crystal	space group	case	theory	remark	result	observed
SrPb$_3$Se$_4$	Pm-3m	-	PBEsol	doubtful	mixing energy relative to SrSe and PbSe in the Fm-3m structure -0.481 meV atom⁻¹	-
epsilon-ZrH$_2$	I4/mmm	at 15 GPa	PET-OMAD-S (machine-learned potential)	without LO-TO splitting	highest optical phonon frequency at Γ 1393 1/cm	-
hcp Re	P63/mmc	-2.4% biaxial strain in the (0001) plane	r2SCAN	-	average volume per atom 14.2 Å³/atom	unstrained Re (P63/mmc): volume 14.71 Å³/atom (diffraction)
Cu$_3$AlIn$_2$O$_6$	C2/m	-	PET-OMAD-S (machine-learned potential)	-	polycrystalline transverse sound velocity 2.966 km/s; Debye characteristic temperature from elastic data 429.3 K	-